Simulation summary

Cs2KAsBr6 (space group Fm-3m) was studied in r2SCAN, where its cell volume per atom equals 38 Å^3/atom.

Sc5SbSe4 (space group R-3m) was studied in r²SCAN+rVV10, where its cell volume per atom equals 21 Å^3/atom.

Within r²SCAN+U, Na4CrO5 (space group I4) is found to have a cell volume per atom of 12 Å^3/atom.

Hg₅Sr (space group P6/mmm) was studied in r2SCAN, where its cell volume per atom equals 28 Å^3/atom.

Within r2SCAN, VNbBa₂O₆ (space group I4/mmm) is found to have a cell volume per atom of 13 Å^3/atom.

ZnLiP (space group F-43m) was studied in LAK, where its cell volume per atom equals 16 Å^3/atom. Experimentally, it has a volume of 16.08 Å³/atom (diffraction).

Within r2SCAN, Fe₅Mn₃ (space group Cmmm) is found to have a cell volume per atom of 12 Å^3/atom.

Within r2SCAN, YLiS₂ (space group R-3m) is found to have a cell volume per atom of 20 Å^3/atom.

RhSbAs (space group P2₁/c) was studied in r²SCANh, where its cell volume per atom equals 19 Å^3/atom.

Mg₃TeSe₂ (space group Cc) was studied in r²SCAN+rVV10, where its cell volume per atom equals 28 Å^3/atom.

CoMn₃Si₄ (space group R3) was studied in r2SCAN, where its cell volume per atom equals 12 Å^3/atom.

Within HSEsol, cubic BiLi₃ is found to have a cell volume per atom of 18 Å^3/atom.

Within r2SCAN, Ga₂RuMn (space group P4/mmm) is found to have a cell volume per atom of 14 Å^3/atom.

Within r2SCAN, Al₃Co₄Fe (space group R-3m) is found to have a cell volume per atom of 11 Å^3/atom.

Within HSE06, Sc₅CuS₈ (space group F-43m) is found to have a cell volume per atom of 21 Å^3/atom.

Within r²SCAN+rVV10, AlIn₂AsS₃ (space group Cm) is found to have a cell volume per atom of 26 Å^3/atom.